formula  space group  system  theory  remark  result  measured
WGe2  I4/mmm  (100) surface, 6.6 Å film  DFT-r2SCAN  -  surface energy 2.13 J/m2  -
Al-Cu compound Al2Cu  P-3m1, trigonal  (10-10)-oriented surface, slab thickness = 14.7 Å  DFT-r2SCAN  doubtful  DOS within ~0.2 eV of EF 0.350 states/eV per atom  -
scandium zinc aluminum oxide ScZnAlO4  R3m, rhombohedral  (11-20)-oriented surface, slab thickness = 4.8 Å  DFT-PBE  -  ionization energy 5.57 eV  -
In2Ga2As3P  Pm, monoclinic  -  PBE+D3  -  mean atomic volume 25.5 Å3/atom  -
strontium hydride SrH2  Fm-3m, cubic  neutral vacant H site, supercell size: 24 atoms  DFT-HSE06  doubtful  total magnetic moment per cell 0.250 Bohr magnetons; largest local spin magnetic moment μ_spin 0.003 Bohr magnetons  -
beta-Ga2O3  C2/m  -  PW91  doubtful: it includes the strain energy of another functional's geometry  ΔHf -1.82 eV atom⁻¹  formation enthalpy = -1089 kJ/mol, or -2.257 eV/atom (298.15 K)
cesium potassium lead bromide CsKPb2Br6  Amm2, orthorhombic  -  DFT-PBEsol  -  ΔHf -1.38 eV atom⁻¹  -
Th-Rh-Ga compound ThRhGa  P-62m, hexagonal  (10-10)-oriented surface, slab thickness = 18.4 Å  PET-OMat-S (machine-learned potential)  -  surface energy 1.27 J/m2  -
GeSi4C  Imm2  (010) surface, 7.2 Å film  DFT-PBEsol  -  DOS within ~0.2 eV of EF 0.236 states/eV per atom  -
Ge2SSe  P21/m  sheet, 1 layer  DFT (LDA)  -  computed smallest direct gap 1.323 eV  bulk Ge2SSe (alloy, Pnma): smallest direct gap = 1.38 eV (polarised absorption and photoreflectance)
Ge2Si3  Imm2, orthorhombic  neutral vacant Ge site (site 4 of 4), Ge-rich case, periodic cell with 30 atoms  DFT-PBE  -  defect formation enthalpy ΔHf 3.03 eV  -
alpha-cristobalite SiO2(001) surface  -  slab thickness = 8.9 Å  DFT-PBE  -  CBM depth below vacuum 4.46 eV  SiO2 (amorphous): electron affinity = 0.9 eV (300 K, approximate)